DFT results

beta-Co, (111)-oriented surface, 15.9 Å film / GGA-PBE (remark: doubtful) / electron work function 5.21 eV; vs lab value: Co (fcc, Fm-3m): work function 5 eV
Ni2Si (Pnma), (010) surface, 5.6 Å film / GGA-PBEsol / electron work function 5.02 eV; vs lab value: Ni2Si (Pnma): work function 4.94 eV
InSbSeTe2 (R3m), sheet, 2 layers / PBEsol+D3(BJ) (remark: doubtful) / electron work function 4.41 eV
B11 ZrAg (P4/nmm), (110) surface, 7.3 Å film / r²SCAN / electron work function 4.10 eV
Ga3Ta2, (100) thin film, about 10 Å thick ({310} on the underlying cubic axes) / GGA-PBEsol / electron work function 4.28 eV
IrCoSi4 (#123), (101)-oriented surface, 12.8 Å film / GGA-PBE / electron work function 4.99 eV
Al3Ag, (010) thin film, about 12 Å thick ({110} on the underlying cubic axes), with Co for the outermost Ag / GGA-PBE / electron work function 4.23 eV
WNbSe4, isolated sheet / WC / electron work function 5.46 eV
La3Sc (Imm2), (100) surface, 5.4 Å film / optB88-vdW / electron work function 2.99 eV
Mo (Im-3m), (110) surface, 20.1 Å film / r²SCAN / electron work function 4.57 eV; vs lab value: work function 4.95 eV ((110) face)
In3ScC3 (#187), (11-20)-oriented surface, 3.8 Å film / r²SCAN / electron work function 4.11 eV
ScBC (#194), (11-20)-oriented surface, 4.4 Å film / LDA / electron work function 3.62 eV
VAlC2 (#156), (11-20)-oriented surface, 5.1 Å film / GGA-PBE / electron work function 4.08 eV
alpha-MoSi2, (110)-oriented surface, 6.8 Å film / GGA-PBE / electron work function 4.16 eV; vs lab value: MoSi2 (I4/mmm): work function 4.5 eV
ZnMnO2 (#187), (11-20)-oriented surface, 5.3 Å film / GGA-PBEsol (remark: not the ground state) / electron work function 3.56 eV
Ru, (10-10) thin film, about 7 Å thick, with Ir for the outermost Ru / GGA-PBE / electron work function 5.32 eV